First-principles data

Experiment gives unstrained BP (zincblende, F-43m) a band gap of 2.1 eV (300 K). We ran GGA-PBEsol on zinc-blende boron monophosphide ([001]–[110] shear strain: +1.5%) and found that its calculated band gap is 1.03 eV.
Measurements on unstrained Si3N4 (amorphous) find a band gap of 5.0 eV (stoichiometric). When beta-trisilicon tetranitride (+2% [0001] uniaxial strain) is calculated with DD-r2SCANH, the calculated band gap is 6.49 eV.
In experiments on CdSe (F-43m), the band gap is 1.7 eV (sphalerite, 300 K, direct). When zinc-blende cadmium(II) selenide (F-43m, #216) is calculated with PBEsol+D3, the calculated band gap is 0.54 eV.
When La2AgCuSi2 (P-6m2) is calculated with HSEsol+SOC, the calculated band gap is 0.00 eV.
When TaCo₂ (Cmmm, #65) is calculated with HSE12, the calculated band gap is 0.00 eV.
We ran HSE06 on Y₂La₂O (P4/mmm, #123) (in the unit cell of Y₂Sc₂O) and found that its calculated band gap is 0.00 eV.
In the lab, GaP (F-43m) shows a band gap of 2.25 eV (p-type). We ran HSE06 on rock-salt GaP (Fm-3m) and found that its calculated band gap is 0.00 eV.
When Y₃ScO₆ (R-3, #148) is calculated with evGW0@r2SCAN, the calculated band gap is 6.48 eV.
When NiRuAl2 (I-4m2) is calculated with rVV10, the calculated band gap is 0.00 eV.
When Fe5Ru (Cmmm) is calculated with PBEsol+DMFT, the calculated band gap is 0.00 eV.
When Au₂HgSiS₃Te (Cm, #8) (+0.75% biaxial strain parallel to (001)) is calculated with HSE06, the calculated band gap is 1.03 eV.
As measured, ZnTe (sphalerite, F-43m) has a band gap of 2.2 eV. When rock-salt zinc telluride (Fm-3m, #225) is calculated with GGA-PBEsol, the calculated band gap is 0.00 eV.
As measured, BaS2 (C2/c) has a band gap of 2.7 eV (film, 295 K, optical transmission). When barium disulfide (I4/mcm, #140) (+0.5% biaxial strain parallel to (001)) is calculated with DD-r2SCANH, the calculated band gap is 2.91 eV.
Experiment gives CdBr2 (R-3m) a band gap of 4.47 eV. We ran DD-r2SCANH on cadmium dibromide (P3m1, #156) and found that its calculated band gap is 5.22 eV.
We ran HSE12s on CrCoNi₃ (Cm, #8) and found that its calculated band gap is 0.00 eV.
We ran r2SCAN+D3(BJ)-ATM on CsAuZnTe₂ (Cmme, #67) and found that its calculated band gap is 1.70 eV.